Simulation summary

Calculations on wurtzite CdS (space group P6$_3$mc) (+2% biaxial strain in the (0001) plane) with DFT-PBE yield a volume of 26.5 A^3/atom. In experiments on unstrained CdS (P63mc), the volume is 25.12 Å³/atom (diffraction).
With PBE+U, we obtain for FeErGe$_2$O$_7$ (space group C2/m) a formation energy from the elements of -2.49 eV per atom.
Calculations on InLiBr$_2$I$_2$ (space group P2/m) with PBE+D3(BJ) yield a shortest I nearest-neighbour distance of 2.929 Å and a largest I–ligand distance in the first coordination shell of 2.950 Å.
Calculations on Si$_5$C$_3$ (space group P-43m) (+1.5% biaxial strain in the (001) plane) with non-SCC DFTB (tight binding) yield an energy relative to the unstrained structure of 3.919 meV per atom and a mean in-plane stress σ$_∥$ (positive = tensile) of 2.796 GPa.
Calculations on NbRu2Ir (space group Fm-3m) with RPBE yield a volume of 15.5 A^3/atom.
With DFT-r2SCAN, we obtain for B2 PtTi a volume of 15.8 A^3/atom. Experimentally, PtTi (Pm-3m) has a volume of 16.26 Å³/atom (diffraction).
With PBE+D3, we obtain for Na2Ag2SeTe (space group P4mm) a volume of 23.4 A^3/atom.
With SevenNet-0 (machine-learned potential), we obtain for CsNaF2 (space group R-3m) a bulk elastic modulus of 26 GPa.